Formula & Symmetry & measured & Functional & Result \\
\hline
monoclinic Tl$_2$PbMgBr$_6$ & No. 14 & - & r²SCAN+rVV10 & modulus of the magnesium nuclear quadrupole coupling e²Qq/h 0.701 MHz; highest pure quadrupole resonance frequency of magnesium 0.191 MHz \\
orthorhombic La$_3$Mg$_4$In$_4$ & No. 71 & - & r²SCAN & Bader partial charge averaged over La sites 1.32 e; Bader partial charge averaged over Mg sites 1.33 e; Bader partial charge averaged over In sites -2.31 e \\
Sr3TiRuO7 & I4mm & - & r²SCAN & main component V$_{zz}$ of the EFG tensor at Ti -0.20 ×10²¹ V/m²; asymmetry parameter η of the Ti EFG tensor 0.00; modulus of the titanium nuclear quadrupole coupling e²Qq/h 1.18 MHz; highest pure quadrupole resonance frequency of titanium 0.253 MHz; main component V$_{zz}$ of the EFG tensor at Ru -3.77 ×10²¹ V/m²; asymmetry parameter η of the Ru EFG tensor 0.00 \\
orthorhombic CrTaO$_4$ & No. 65 & CrTaO4 (alloy, P42/mnm): band gap 2.82 eV (UV-vis diffuse reflectance) & HSE06 & computed smallest valence-to-conduction band separation at the same k-point 2.72 eV; computed SOC-corrected band gap 2.68 eV \\
orthorhombic La$_3$AuZn & No. 63 & - & r²SCAN & number of 3d electrons per zinc atom in filled states 9.9; occupied Zn 3d band center relative to the Fermi level -7.30 eV \\
hexagonal Al$_4$SiC$_4$ & - & - & r²SCAN & in-plane (ab) electron effective mass 0.30 m_0; electron effective mass along c 0.50 m_0 \\
Hf2GaN & P63/mmc & - & r²SCAN & C$_{abs}$/V of a small sphere in water (400–700 nm) 12 μm²/μm³; C$_{abs}$/V of a small sphere in water (700–1350 nm) 5.4 μm²/μm³ \\
La2AuZnSi2 & P-6m2 & - & r²SCAN & computed SOC-corrected band gap 0.00 eV \\
Li4Cu3MnO8 & R-3m & - & r²SCAN+U & nearest-neighbour Mn–O distance 1.91 Å; nearest-neighbour Cu–O distance 1.96 Å; nearest-neighbour Li–O distance 2.07 Å \\
hexagonal Mg$_3$Ru$_2$RhSn$_3$ & No. 189 & - & r²SCAN & intensity reflection coefficient at 450 nm 36 %; intensity reflection coefficient at 550 nm 44 %; intensity reflection coefficient at 633 nm 50 %; intensity reflection coefficient at 650 nm 51 % \\
Nb5IrPt4 & P4/mmm & - & r²SCAN & free-carrier plasma frequency 6.10 eV; rms Fermi velocity ⟨v_F²⟩^(1/2) 6.30 ×10⁵ m/s; figure of merit ρ$_{0λ}$ 8.77 ×10⁻¹⁶ Ω m²; lowest Drude plasma frequency 4.68 eV; largest principal value of ω$_p$ 6.70 eV; ρλ product along the best axis 7.29 ×10⁻¹⁶ Ω m² \\
orthorhombic Rb$_2$ZrSiO$_5$ & No. 62 & - & HSE06 & computed smallest valence-to-conduction band separation at the same k-point 5.31 eV; computed SOC-corrected band gap 5.31 eV \\
trigonal Rb$_3$TlV$_2$O$_8$ & No. 164 & - & r²SCAN & electron effective mass 9.70 m_0 \\
SiS2 & P21/c & - & r²SCAN+rVV10 shifted to the HSE06 gap & n(0) 2.14; electronic dielectric constant 4.58; real part of the complex refractive index at 589 nm 2.20; long-wavelength birefringence 0.106; birefringence Δn at 589 nm 0.116; Abbe's number 25 \\
monoclinic CuMgF$_5$ & No. 15 & - & r²SCAN & largest magnetic moment from the spin density integrated over an atomic sphere 1.22 Bohr magnetons; min E(other magnetic orders) − min E(altermagnetic orders) -4.7 meV per magnetic atom \\
UNp2Pu3N6 & C2/m & - & r²SCAN & nearest-neighbour U–N distance 2.35 Å; nearest-neighbour Np–N distance 2.44 Å; nearest-neighbour Pu–N distance 2.51 Å \\
orthorhombic Ca$_4$AgInN$_2$ & No. 38 & - & r²SCAN & resistivity × MFP, worst axis 254 ×10⁻¹⁶ Ω m² \\
orthorhombic Zr$_2$NbRu$_3$ & No. 65 & - & r²SCAN & main component V$_{zz}$ of the EFG tensor at Zr -0.77 ×10²¹ V/m²; asymmetry parameter η of the Zr EFG tensor 0.54; modulus of the zirconium nuclear quadrupole coupling e²Qq/h 3.29 MHz; highest pure quadrupole resonance frequency of zirconium 0.940 MHz; main component V$_{zz}$ of the EFG tensor at Nb 0.73 ×10²¹ V/m²; asymmetry parameter η of the Nb EFG tensor 0.27 \\
SrIr6Ge3Si & P-6m2 & - & r²SCAN & ε″ (interband, 3 eV) 16; ε″ (interband, 5 eV) 10 \\
monoclinic LuScCoSi$_2$ & No. 12 & - & r²SCAN & resistivity × MFP, worst axis 76.7 ×10⁻¹⁶ Ω m²; transport spin polarization P$_t$ 29 % \\
GePO3F & P21/c & - & r²SCAN+rVV10 & nearest-neighbour P–O distance 1.51 Å; nearest-neighbour P–F distance 1.55 Å; nearest-neighbour Ge–O distance 1.94 Å \\
PbPaBr6 & R-3 & - & r²SCAN+rVV10 & convex hull distance ΔE$_{hull}$ 21 meV/atom; cohesive energy (E$_{coh}$) 3.79 eV per atom; mass density 5.44 g/cm^3; formation energy per atom including spin-orbit coupling -1.391 eV per atom \\
trigonal K$_3$MgNp$_2$O$_9$ & No. 164 & - & HSE06 & computed smallest valence-to-conduction band separation at the same k-point 2.20 eV \\
tetragonal Sm$_5$Ga$_3$ & No. 130 & - & r²SCAN & compression modulus 54 GPa \\
monoclinic C$_{12}$H$_{32}$N$_2$O$_9$ & No. 5 & - & r²SCAN+rVV10 & convex hull distance ΔE$_{hull}$ 180 meV/atom; cohesive energy (E$_{coh}$) 4.13 eV per atom; mass density 1.35 g/cm^3 \\
CaAgZn2F8 & I-4m2 & - & HSE06 & computed smallest valence-to-conduction band separation at the same k-point 2.63 eV \\
tetragonal LaPdCuGe$_2$ & No. 119 & - & r²SCAN & ε″ (interband, 0.5 eV) 20; ε″ (interband, 0.75 eV) 23; ε″ (interband, 1 eV) 19; ε″ (interband, 1.25 eV) 12; ε″ (interband, 1.5 eV) 13; ε″ (interband, 2 eV) 12 \\
CeCrP2N6 & C2/c & - & r²SCAN & V/N 11 Å3/atom \\
BaSrPb2Br8 & Pmmm & - & r²SCAN+SOC & spin splitting ΔE$_{VB}$ 0.00 meV; coefficient α of the SOC-induced valence-band spin splitting 0.00 eV Å; SOC-induced conduction-band spin splitting 0.00 meV; CB spin-splitting coefficient α 0.00 eV Å \\
hexagonal KNaBeH$_4$ & No. 173 & - & r²SCAN & average QTAIM atomic volume of K 21.9 Å^3; average QTAIM atomic volume of Na 10.3 Å^3; average QTAIM atomic volume of Be 2.3 Å^3; average QTAIM atomic volume of H 15.0 Å^3 \\
trigonal ZrV$_8$W$_3$ & No. 156 & - & r²SCAN & DOS at the Fermi level 0.53 per eV per atom \\
orthorhombic Sc$_6$PdIn$_5$ & No. 65 & - & r²SCAN & elastic constant C$_{11}$ 121 GPa; elastic constant C$_{12}$ 34.7 GPa; elastic constant C$_{13}$ 74.2 GPa; elastic constant C$_{22}$ 119 GPa; elastic constant C$_{23}$ 73.0 GPa; elastic constant C$_{33}$ 100 GPa \\